Computed values

1. (Li, Ta)-codoped w-GaN with Li on 12.5% and Ta on 12.5% of cation sites, 0 GPa, Ga₃₆Li₆Ta₆N₄₈ quasirandom supercell, single configuration: GGA-PBEsol (remark: not checked against measurements) a 3.252 angstrom, lattice constant c 5.095 angstrom
2. Dy-doped layered hexagonal GaN (16.7% of cation sites, layers held flat), 0 GPa, Ga₄₀Dy₈N₄₈ quasirandom supercell, single configuration: r²SCAN+rVV10 (remark: not checked against measurements) a 3.419 angstrom, lattice constant c 4.756 angstrom
3. a random fcc Al0.917Si0.083 alloy: r²SCAN a 3.978 angstrom, average bond length between aluminum atoms 2.816 angstrom, average Al-Si bond length 2.797 angstrom, average bond length between silicon atoms 2.830 angstrom
4. wurtzite AlN doped with B (8.33% of all cation sites), with the dopants restricted to alternating c-planes, variable-cell relaxation to zero stress, Al₄₄B₄N₄₈ supercell: GGA-PBEsol (remark: not checked against measurements) a 3.071 angstrom, lattice constant c 4.912 angstrom
5. wurtzite Ga₀.₇₅Sc₀.₂₅N with 4.17% In on the cation sublattice, 0 GPa, Ga₃₄Sc₁₂In₂N₄₈ quasirandom supercell, single configuration: r²SCAN (remark: not checked against measurements) a 3.287 angstrom, lattice constant c 5.231 angstrom
6. CaCo₂Si₂ (I4/mmm, #139): GGA-PBEsol lattice constant a 3.8451 angstrom, lattice parameter c 9.810 angstrom; vs experiment: a = 3.92, c = 9.92 Å
7. zinc blende ZnO with Li on 8.33% of the cation sites and In on 8.33% of the cation sites, stress-free, one quasi-random Zn40Li4In4O48 cell: LDA (remark: not checked against measurements) a 4.513 angstrom
8. beta′-AgZn (Pm-3m): r²SCAN lattice constant a 3.1412 angstrom; vs experiment: a = 3.15 Å (β, CsCl type)
9. zinc blende Al0.67Sc0.33N with Mg on 12.5% of the cation sites and compensating vacancies on 4.17% of the N sites, stress-free, one quasi-random Al26Sc16Mg6N46 cell: LDA (remark: not checked against measurements) a 4.557 angstrom
10. zinc blende GaN with As on 8.33% of the anion sites, variable-cell relaxation to zero stress, Ga₄₈N₄₄As₄ supercell: GGA-PBEsol (remark: not checked against measurements) a 4.589 angstrom
11. NbPd₂ (Immm, #71), cell setting with a < b < c: GGA-PBEsol lattice constant a 2.804 angstrom, b lattice parameter 3.911 angstrom, lattice parameter c 8.348 angstrom
12. Heusler Pd2ScAl (Fm-3m): RPBE (remark: the lattice has imaginary phonons at 295 K in one or more functionals) lattice constant a 6.442 angstrom
13. HfO₂:Ca (Pca2₁, 6.25% cation-site substitution, 3.12% of O sites vacant for charge balance), (001)-oriented film at +2% biaxial strain, single Hf₃₀Ca₂O₆₂ special quasirandom structure: r²SCAN (remark: not checked against measurements) a 5.362 angstrom, b lattice parameter 5.135 angstrom, lattice constant c 5.044 angstrom
14. wurtzite AlN with Ca on 16.7% of the cation sites and Si on 16.7% of the cation sites, (0001) film at -1% biaxial strain, one quasi-random Al32Ca8Si8N48 cell: GGA-PBEsol (remark: not checked against measurements) a 3.156 angstrom, lattice constant c 5.116 angstrom
15. B-doped layered hexagonal AlN (4.17% of cation sites, layers held flat), on a wurtzite-phase (0001) template at -3% epitaxial strain, single quasirandom Al₄₆B₂N₄₈ supercell: LDA (remark: not checked against measurements) a 2.975 angstrom, lattice constant c 4.672 angstrom
16. ZrO₂:Ba (Pca2₁, 3.12% cation-site substitution, 1.56% of O sites vacant for charge balance), (111)-oriented film at -1% biaxial strain, single Zr₃₁BaO₆₃ special quasirandom structure: r²SCAN (remark: not checked against measurements) a 5.283 angstrom, b lattice parameter 5.056 angstrom, lattice constant c 5.105 angstrom
17. Ti₂InC MAX phase: r²SCAN lattice constant a 3.1316 angstrom, lattice parameter c 14.1413 angstrom; vs experiment: a = 3.134, c = 14.077 Å (polycrystal, X-ray diffraction)
18. rock-salt MgO with 2 Be for Mg in 16 formula units, one quasi-random cell, (111) film clamped to the lattice of NbN, space group P1, pseudocubic axes a ≤ b ≤ c: LDA (remark: not checked against measurements) lattice constant a 4.250 angstrom, b-axis lattice constant 4.256 angstrom, lattice parameter c 4.291 angstrom, volume per f.u. 19.34 Å³, largest deviation of α, β or γ from 90° 3.4 deg
19. sphalerite-structure AlN:Dy (8.33 at.% of cations), 0 GPa, Al₄₄Dy₄N₄₈ quasirandom supercell, single configuration: LDA (remark: not checked against measurements) a 4.411 angstrom
20. silicon-doped rocksalt GaN, dopant site fraction 6.25%, compensating cation-vacancy site fraction 2.08%, 0 GPa, Ga₄₄Si₃N₄₈ quasirandom supercell, single configuration: r²SCAN+rVV10 (remark: not checked against measurements) a 4.192 angstrom
21. wurtzite AlN with Zn on 16.7% of the cation sites and Hf on 16.7% of the cation sites, (0001) film at -2% biaxial strain, one quasi-random Al32Zn8Hf8N48 cell: GGA-PBEsol (remark: not checked against measurements) a 3.154 angstrom, lattice constant c 5.150 angstrom
22. gadolinium-doped Ga₀.₇₅Sc₀.₂₅N, rocksalt phase, doping level 4.17% of cation sites, 0 GPa, Ga₃₄Sc₁₂Gd₂N₄₈ quasirandom supercell, single configuration: LDA (remark: not checked against measurements) a 4.293 angstrom
23. ZrAu₃ (Pmmn, #59), in the setting with a < b: r²SCAN lattice constant a 4.8404 angstrom, b lattice parameter 6.1386 angstrom, lattice parameter c 4.917 angstrom; vs experiment: a = 4.802 Å (polycrystal, X-ray Rietveld refinement, on the paper's own axes)
24. D019 Ni₃Sn: GGA-PBEsol lattice constant a 5.2311 angstrom, lattice parameter c 4.1927 angstrom; vs experiment: a = 5.298 Å (Mg3Cd type, LT, annealed at 700 °C, in Ni-P-Sn multiphase sample, XRD)
25. wurtzite AlN doped with Ca on 12.5% of cation sites and charge-compensated by vacancies on 4.17% of the N sites, 0 GPa, Al₄₂Ca₆N₄₆ quasirandom supercell, single configuration: r²SCAN (remark: not checked against measurements) a 3.182 angstrom, lattice constant c 5.018 angstrom
26. perovskite CaSnO3, stress-free, space group Pnma, pseudocubic axes a ≤ b ≤ c: LDA (remark: this method missed its lab check) lattice constant a 3.902 angstrom, b-axis lattice constant 3.918 angstrom, lattice parameter c 3.918 angstrom, volume per f.u. 59.87 Å³
27. erbium-doped AlN, rocksalt phase, doping level 50% of cation sites, 0 GPa, Al₂₄Er₂₄N₄₈ quasirandom supercell, single configuration: GGA-PBEsol (remark: not checked against measurements) a 4.532 angstrom
28. hexagonal AlN (layered, sheets fixed flat) with an average Sc cation-site occupancy of 33.3% and the dopants limited to every second layer perpendicular to c, variable-cell relaxation to zero stress, Al₃₂Sc₁₆N₄₈ supercell: GGA-PBEsol a 3.442 angstrom, lattice constant c 4.273 angstrom
29. gadolinium-doped Al₀.₇₅Sc₀.₂₅N, rocksalt phase, doping level 8.33% of cation sites, 0 GPa, Al₃₂Sc₁₂Gd₄N₄₈ quasirandom supercell, single configuration: LDA (remark: not checked against measurements) a 4.235 angstrom
30. Sc-doped layered hexagonal AlN (25% of cation sites, layers held flat), 0 GPa, Al₃₆Sc₁₂N₄₈ quasirandom supercell, single configuration: GGA-PBEsol a 3.401 angstrom, lattice constant c 4.241 angstrom
31. (Zn, Hf)-codoped w-AlN with Zn on 8.33% and Hf on 8.33% of cation sites, (0001)-oriented film at -2% biaxial strain, single Al₄₀Zn₄Hf₄N₄₈ special quasirandom structure: r²SCAN+rVV10 (remark: not checked against measurements) a 3.098 angstrom, lattice constant c 5.077 angstrom
32. perovskite modification of SrZrO₃, film orientation (110), biaxial strain -2%, space group Pnma (No. 62), pseudocubic frame with a ≤ b: LDA (remark: not checked against measurements) lattice constant a 4.056 angstrom, b-axis lattice constant 4.056 angstrom, lattice parameter c 3.974 angstrom, volume per f.u. 65.31 Å³, average bond angle at the anions bridging octahedra 153.1 deg, largest deviation of α, β or γ from 90° 2.3 deg